Simulation summary

perovskite BaZrS3 (Pnma, #62) ((010) biaxial strain, ε = -3%) was studied in PBEsol, where its calculated VBM–CBM gap equals 0.67 eV. As measured, unstrained BaZrS3 (distorted perovskite, Pnma) has a band gap of 1.81 eV (ceramic, 300 K, photoluminescence).